Calculated properties

lithium copper titanium sulfide (LiCu<sub>3</sub>TiS<sub>4</sub>) (space group #215) / r²SCAN / mean atomic volume: 18.3 Å3/atom
Pb<sub>4</sub>Ga<sub>4</sub>GeS<sub>12</sub> (space group #114) / rev-vdW-DF2 / mean atomic volume: 23.7 Å3/atom; vs experimental value: volume = 23.43 Å³/atom (293 K, diffraction)
A15 V<sub>3</sub>Sn (space group #223) / optB88-vdW / mean atomic volume: 15.1 Å3/atom; vs experimental value: volume = 15.44 Å³/atom (diffraction)
calcium platinum oxide (CaPtO<sub>3</sub>) (space group #63) / revPBE / mean atomic volume: 12.1 Å3/atom; vs experimental value: volume = 11.40 Å³/atom (diffraction)
KClO<sub>4</sub> (space group #62) / PBEsol / mean atomic volume: 15.2 Å3/atom; vs experimental value: volume = 14.80 Å³/atom (120 K, diffraction)
RbBO2 (space group R-3c) / HSEsol / mean atomic volume: 15.8 Å3/atom; vs experimental value: volume = 16.12 Å³/atom (293 K, diffraction)
VOCl (space group #59) / rVV10 / mean atomic volume: 16.4 Å3/atom; vs experimental value: volume = 16.44 Å³/atom (diffraction)
1T-PtS<sub>2</sub> / PBE (remark: it relaxed far from the starting structure) / mean atomic volume: 24.0 Å3/atom; vs experimental value: volume = 18.26 Å³/atom (diffraction)
Sr2Co2O5 (space group Ima2) / PBE+D3 / mean atomic volume: 13.0 Å3/atom; vs experimental value: volume = 13.36 Å³/atom (diffraction)
MnPS3 (space group C2/m) / HSE06+D3 (remark: D3 may have made this false) / mean atomic volume: 19.6 Å3/atom
Tb<sub>3</sub>Fe<sub>5</sub>O<sub>12</sub> garnet / PBE+U / mean atomic volume: 12.3 Å3/atom; vs experimental value: volume = 12.02 Å³/atom (diffraction)
CsCeCdSe3 (space group Cmcm) / optB88-vdW / mean atomic volume: 33.1 Å3/atom; vs experimental value: volume = 32.91 Å³/atom (153 K, diffraction)
potassium fluoride (KF) (space group #225) / SCAN / mean atomic volume: 18.4 Å3/atom; vs experimental value: volume = 19.11 Å³/atom (diffraction)
monoclinic ZnAs<sub>2</sub> / HSE06+D3 / mean atomic volume: 22.5 Å3/atom; vs experimental value: volume = 23.29 Å³/atom (diffraction)
AuCu3-type YPd<sub>3</sub> / r2SCAN+rVV10 / mean atomic volume: 16.9 Å3/atom; vs experimental value: volume = 16.74 Å³/atom (diffraction)
GaCl3 (space group C2/m) / LAK / mean atomic volume: 28.7 Å3/atom; vs experimental value: volume = 29.31 Å³/atom (diffraction)
FeB-type TiSi (space group Pnma) / r2SCAN0 / mean atomic volume: 14.4 Å3/atom
CsBa<sub>2</sub>SnS<sub>4</sub>Cl (space group #14) / PBE / mean atomic volume: 32.1 Å3/atom; vs experimental value: volume = 30.44 Å³/atom (153 K, diffraction)
cubic BaF<sub>2</sub> / r²SCAN / mean atomic volume: 19.8 Å3/atom; vs experimental value: volume = 19.86 Å³/atom (diffraction)
thallium vanadium sulfide (Tl<sub>3</sub>VS<sub>4</sub>) (space group #217) / BEEF-vdW / mean atomic volume: 29.4 Å3/atom; vs experimental value: volume = 26.41 Å³/atom (diffraction)
P-phase NaNbO3 (space group Pbcm) / PBE+D3 / mean atomic volume: 11.9 Å3/atom; vs experimental value: volume = 11.88 Å³/atom (diffraction)
Ti<sub>3</sub>O<sub>5</sub>(OH)<sub>2</sub> (space group #12) / HSE06 / mean atomic volume: 11.7 Å3/atom; vs experimental value: volume = 11.31 Å³/atom (300 K, diffraction)
O3-LiVO<sub>2</sub> / vdW-DF2 / mean atomic volume: 9.3 Å3/atom
NaCl-type YbSe / r²SCAN / mean atomic volume: 24.5 Å3/atom; vs experimental value: volume = 26.09 Å³/atom (diffraction)